{"compound": "CaF2-type PtGa2", "system": "(001) biaxial strain, ε = -0.8%", "method": "r2SCAN meta-GGA", "DOS within ~0.2 eV of EF [states/eV per atom]": 0.356, "average band velocity magnitude at EF [10⁵ m/s]": 11.26, "elastic strain energy [meV/atom]": 0.598, "mean in-plane stress (negative in compression) [GPa]": -0.620}
{"compound": "tetragonal PbSn4Se5", "space_group": "I4/mmm, No. 139", "system": "+1.2% strain applied along the [100] axis", "method": "LDA (VWN)", "calculated bandgap energy [eV]": 0.0}
{"compound": "monoclinic ordered Ge0.5Si0.5O2", "space_group": "Cm, No. 8", "system": "(100) biaxial strain, ε = -3%", "method": "DFT (PBE)", "longest Si–X distance (X = first-shell neighbor) [Å]": 1.652}
{"compound": "monoclinic InCu7O4", "space_group": "C2/m, No. 12", "system": "(001) biaxial strain, ε = +1.2%", "method": "DFT (PBE)", "longest O–X distance (X = first-shell neighbor) [Å]": 1.891}
{"compound": "WS2", "system": "isolated sheet, in-plane uniaxial ε = +3.2%, ⊥ shortest lattice translation, other dimensions kept constant", "method": "DFT (PBEsol)", "elastic strain energy [meV/atom]": 13.15, "2D uniaxial stress σ (positive in tension) [N/m]": 4.456}
{"compound": "ordered ZrS0.25Se1.75", "system": "isolated sheet, +3% in-plane biaxial strain", "method": "r2SCAN meta-GGA", "elastic strain energy [meV/atom]": 18.93, "mean normal membrane stress (tension positive) [N/m]": 2.282}
{"compound": "orthorhombic HfPtSi2", "space_group": "Pmmm, No. 47", "system": "lattice fixed to that of TiPtSi2", "method": "DFT (PBEsol)", "average nearest-neighbour interatomic distance [Å]": 2.599, "mean bond length between the Hf site and its 12 nearest neighbours [Å]": 2.712}
{"compound": "pyrochlore Gd2Sn2O7", "system": "(001) biaxial strain, ε = -3%", "method": "DFT (PBE)", "max. atomic spin moment ms [Bohr magnetons]": 6.773, "elastic strain energy [meV/atom]": 26.04, "mean in-plane stress (negative in compression) [GPa]": -10.38, "expt.": "unstrained Gd2Sn2O7 (pyrochlore, Fd-3m): ordered moment 6 μB (for Gd, 0.1 K, powder neutron diffraction)"}
{"compound": "trigonal BaBrI", "space_group": "P3m1, No. 156", "method": "optB88-vdW", "calculated direct gap Eg,dir [eV]": 3.850, "expt.": "BaBrI (Pnma): band gap 5.58 eV (measured exciton peak)"}
{"compound": "orthorhombic ordered Cd0.5Zn0.5F2", "space_group": "Cmmm, No. 65", "system": "-1% strain applied along the [100] axis", "method": "DFT (PBEsol)", "lowest zone-centre optic mode frequency (negative when imaginary) [1/cm]": 22.14, "relative permittivity εr (electronic contribution, averaged over directions)": 2.618, "long-wavelength index of refraction (isotropic average)": 1.618}
{"compound": "Pb2ZrSnO6", "space_group": "P4/mmm", "method": "WC", "volume per atom [Å^3/atom]": 14}
{"compound": "trigonal InAlCO", "space_group": "P3m1, No. 156", "method": "PET-OMAD-S (machine-learned potential)", "volume per atom [Å^3/atom]": 14}
{"compound": "rhombohedral ordered KCl0.75Br0.25", "space_group": "R-3m, No. 166", "method": "PET-MAD-S 1.6 (machine-learned potential)", "volume per atom [Å^3/atom]": 32}
{"compound": "cubic BN", "system": "at a pressure of 3 GPa", "method": "GW (G0W0 from PBE)", "calculated bandgap energy [eV]": 6.1, "expt.": "BN (zincblende, F-43m) at ambient pressure: band gap 6.4 eV (300 K)"}
{"compound": "tetragonal ordered PdGe0.5Si0.5", "space_group": "P4mm, No. 99", "system": "under +2.25% shear between [110] and [001]", "method": "r2SCAN meta-GGA", "calculated bandgap energy [eV]": 0.0}
{"compound": "alpha-Tl", "method": "DFT (PBE)", "bulk modulus B [GPa]": 27, "expt.": "bulk modulus 35.9 GPa (300 K)"}